When YTaRu4Sn2 (space group P4/mmm) (temperature: 300) is calculated with DFT-r2SCAN, the Γ_4ph/Γ_total of heat-carrying phonons at 300 K (r2SCAN, BTE) is 7.0 %, the κ-weighted median phonon MFP (r2SCAN, BTE, 300 K) is 26.4 nm and the increase in κL from natural abundance to isotopically pure at 300 K in r2SCAN is 12.2 %.
We ran DFT-r2SCAN on CoS2Zn(100) (space group I-42d, no. 122) and found that its surface energy per unit area is 0.95 J m⁻².
We ran DFT-HSE06 on BaSi4O9 (space group P-6c2) and found that its calculated bandgap energy is 6.19 eV.
We ran Boltzmann equation in r2SCAN on HfN3ORb2Ta (space group Pbca, no. 61) (temperature: 300) and found that its average frequency-normalised phonon broadening at 300 K at the r2SCAN level is 8.5 %.
When MoNb2O8 (space group P2_1, no. 4) is calculated with DD-r2SCANH with spin-orbit coupling, the calculated bandgap energy is 4.15 eV.
We ran phonons alone in r2SCAN, at 300 K on Sc5Si6 (space group Cmmm) and found that its r2SCAN electron mean free path at 300 K, including any spin-orbit correction is 8.7 nm and its intrinsic (phonon-limited) resistivity ρ at 300 K is 25.07 μΩ-cm.
When B4S7Sn (space group Pmn2_1, no. 31) is calculated with DFT-r2SCAN, the ion-clamped dielectric constant (r²SCAN) is 7.07.
When PdPt3S4(111) (space group P4_2/m, no. 84) is calculated with DFT-r2SCAN, the surface energy per unit area is 1.14 J m⁻².
When the (201) surface of Nb6InSb (space group Pm-3) is calculated with DFT-r2SCAN, the surface energy per unit area is 1.99 J m⁻².
We ran r2SCAN+D4 on Hg9Sc2Ge4F24 (space group P-1) (wavelength: 633, thickness: 10) and found that its reflectance contrast between polarisations at 633 nm is 68 points.
We ran DFT-r2SCAN on BiAsO3 (space group Pc) and found that its ion-clamped dielectric constant (r²SCAN) is 4.84.
When Be2C5Ta4 (space group P-3m1, no. 164) (start: PBEsol) is calculated with G0W0@PBEsol, the PBEsol+G0W0 quasiparticle lifetime of electrons 2 eV above the Fermi level is 10.7 fs, the electron λ_inel (2 eV, G₀W₀ on PBEsol) is 5.4 nm, the G0W0/PBEsol hot-hole lifetime at 2 eV is 14.0 fs, the hole IMFP at 2 eV from PBEsol-based G0W0 is 7.1 nm and the electron λ_inel (5 eV, G₀W₀ on PBEsol) is 1.5 nm.
When tantalum dioxide (space group Fm-3m, no. 225) is calculated with DFT-r2SCAN, the magnetic moment is 0.33 μB/atom.
We ran DFT-r2SCAN on BGaO4Zn(10-11) (space group R3, no. 146) and found that its surface energy per unit area is 1.11 J m⁻².
When chromium vanadate (space group Imma, no. 74) is calculated with r2SCAN+U (remark: without LO-TO splitting), the highest phonon wavenumber at q = 0 (without LO–TO splitting) is 871 cm^-1. Experimentally, CrVO4 (Cmcm) has a highest zone-centre phonon of 930 cm⁻¹ (powder, Raman spectroscopy).
We ran DFT-r2SCAN on β′-molybdenum trioxide and found that its magnetic moment is 0.00 μB/atom.